Calculated properties

monoclinic YTaO4 (yttrium tantalum oxide) (space group P21) / AM05 / computed band gap: 3.1 eV; vs lab value: YTaO4 (phase not stated): optical gap = 5.2 eV (luminescence excitation spectrum)
Ge3SiO8 (space group P2), +1.5% uniaxial strain along [100] / mBJ / computed band gap: 3.8 eV
orthorhombic Y2O3 (yttrium oxide) (space group Pbcn), fixed In2O3 cell / RPBE / computed band gap: 4.6 eV; vs lab value: unstrained Y2O3 (cubic, Ia-3): band gap = 5.6 eV
orthorhombic Ge2SnSiO8 (space group Immm), (010) in-plane biaxial strain of -0.8% / PBE0@PBE / computed band gap: 4.7 eV
orthorhombic WTiO4 (tungsten titanium oxide) (space group Cmmm), biaxially strained by +3% in the (010) plane, cell otherwise fixed / DFT-PBE / computed band gap: 0.0 eV
tetragonal ScCo6InN2 (scandium cobalt indium nitride) (space group P4/mmm) / DFT-r2SCAN / computed band gap: 0.0 eV
KTlCr2F6 (space group Fm-3m), +1% biaxial strain in the (001) plane / AM05 / computed band gap: 0.0 eV
BaSrNiAsO6 (space group P4/nmm) / DFT-PBEsol / computed band gap: 0.0 eV
orthorhombic Cs2Te3 (cesium telluride) (space group Cmc21) / PBE0@PBE / computed band gap: 1.5 eV
trigonal WMoSe4 (tungsten molybdenum selenide) (space group P-3m1) / GFN1-xTB (tight binding) / computed band gap: 1.0 eV; vs lab value: Mo0.5W0.5Se2 (monolayer, P63/mmc): optical gap = 1.57 eV (monolayer, 300 K, photoluminescence)
ilmenite NaBiO3, at a pressure of 6 GPa / PBE+D3(BJ) / computed band gap: 1.3 eV; vs lab value: NaBiO3 (R-3) at ambient pressure: band gap = 2.6 eV
Ti2PdNiSi4 (space group Pm), +1.2% uniaxial strain along [001] / DFT-PBE / computed band gap: 0.0 eV
tetragonal HfZrO4 (hafnium zirconium oxide) (space group I41/a) / HSE06@PBE / computed band gap: 6.3 eV
stishovite (SiO2) (space group P42/mnm) / SCAN / computed band gap: 6.5 eV; vs lab value: optical gap = 8.75 eV (single crystal, 290 K, optical absorption threshold)
hexagonal Ba4Nb2O9 (barium niobium oxide) (space group P63/m), biaxially strained by +2.4% in the (0001) plane, cell otherwise fixed / DFT-PBEsol / computed band gap: 3.6 eV
monoclinic LuAlO3 (lutetium aluminum oxide) (space group Cm) / PBE0@PBE / computed band gap: 6.2 eV
trigonal Mo2SSe3 (space group P3m1) / HSE06@PBE / computed band gap: 1.3 eV
tetragonal Ti-Ta-Nb-Ru compound Ti2TaNbRu4 (space group P4/mmm) / DFT-PBE / computed band gap: 0.0 eV
spinel CdIn2O4 (space group Fd-3m), (110) in-plane biaxial strain of -3% / LDA (VWN) / computed band gap: 0.8 eV
monoclinic Sn5Ge3O8 (space group Cm) / DFT (LDA) / computed band gap: 0.7 eV
monoclinic Ir2Ni6TiSi3 (iridium nickel titanium silicide) (space group Pm) / DFT (LDA) / computed band gap: 0.0 eV
RbAuO2 (space group Cmcm), on the lattice of CsAuO2 / DFT-PBEsol / computed band gap: 1.5 eV
tetragonal Na4SSe (space group P4/mmm), biaxially strained by +2% in the (001) plane, cell otherwise fixed / AM05 / computed band gap: 2.2 eV
Ruddlesden-Popper Sr2ZrO4 (space group I4/mmm), +2.4% biaxial strain in the (001) plane / DFT-PBEsol / computed band gap: 3.0 eV
tetragonal Re6SnGeC2 (space group P4/mmm) / MS2 / computed band gap: 0.0 eV
rhombohedral Pb2ZrTiO6 (lead zirconium titanium oxide) (space group R3m) / AM05 / computed band gap: 2.6 eV
orthorhombic Mg2CrSeO8 (space group Amm2) / HSEsol / computed band gap: 3.8 eV
polar orthorhombic ZrO2, biaxially strained by -1.5% in the (001) plane, cell otherwise fixed / DFT-PBEsol / computed band gap: 3.9 eV; vs lab value: unstrained ZrO2 (phase not stated): band gap = 5.8 eV
Pt3PdGeSi3 (space group Pm), -0.5% biaxial strain in the (010) plane / DFT-PBEsol / computed band gap: 0.0 eV
monoclinic Mo4S3Te5 (space group Cm), uniaxial strain ε = -0.75% along [100] / HSE06@PBE / computed band gap: 0.7 eV
thiogallate-type CdAl2S4, (110) in-plane biaxial strain of -1.2% / PBE0@PBE / computed band gap: 4.6 eV; vs lab value: unstrained CdAl2S4 (tetragonal, I-4): band gap = 4.2 eV (approximate)
monoclinic MnPS3 (space group C2/m) / rev-vdW-DF2 / computed band gap: 0.9 eV; vs lab value: band gap = 2.94 eV (layered MPS3 structure, 5 K, optical)